Simulation summary

Calculations on NbPd2Sn (Fm-3m) with WC yield a cell volume per atom of 16.8 Å³ per atom.

Calculations on CaAg2In (Fm-3m, no. 225) with HSE06 yield a cell volume per atom of 22.0 Å³ per atom.

Calculations on Ir4PdAuZn6 (I4/mmm, no. 139) with r2SCAN yield a cell volume per atom of 13.9 Å³ per atom.

With r2SCAN, we obtain for GaAlS2Se (Cm, no. 8) (+1.2% uniaxial strain along [010]) a cell volume per atom of 23.2 Å³ per atom.

Calculations on SrAgO2 (C2/m, no. 12) with r²SCANh yield a cell volume per atom of 15.3 Å³ per atom.

With mBEEF, we obtain for beta1-Cu3Al (Fm-3m, no. 225) (-1% uniaxial strain along [001]) a cell volume per atom of 12.0 Å³ per atom.

With PBEsol, we obtain for MgPt2Zn2Ga2 (R-3m, no. 166) a cell volume per atom of 15.7 Å³ per atom.

With SevenNet-l3i5 (machine-learned potential), we obtain for Ru3Ga (Fm-3m) a cell volume per atom of 14.2 Å³ per atom.

Calculations on tetragonal rutile SnO2 (-2% uniaxial strain along [001]) with r2SCAN yield a cell volume per atom of 12.1 Å³ per atom. In experiments on unstrained SnO2 (P42/mnm), the volume is 11.92 Å³/atom (diffraction).

Calculations on NaYOsH6 (F-43m, no. 216) (at 12 GPa) with r2SCAN yield a cell volume per atom of 8.5 Å³ per atom.

Calculations on Ga2NP (R3m, no. 160) (-1.5% biaxial strain in the (0001) plane) with LDA yield a cell volume per atom of 14.9 Å³ per atom.

Calculations on GaAl4N2Sb3 (I-4m2, no. 119) with AM05 yield a cell volume per atom of 19.4 Å³ per atom.

With r²SCAN+SOC, we obtain for Pt4Al3GaGe4 (P-43m, no. 215) a cell volume per atom of 17.4 Å³ per atom.

With PBEsol, we obtain for CuGeNS (P6_3mc, no. 186) a cell volume per atom of 19.6 Å³ per atom.

Calculations on NiPt2Fe (P4/mmm, no. 123) with PBEsol yield a cell volume per atom of 13.2 Å³ per atom.

With PBEsol, we obtain for HfZrMo4 (F-43m, no. 216) a cell volume per atom of 17.7 Å³ per atom.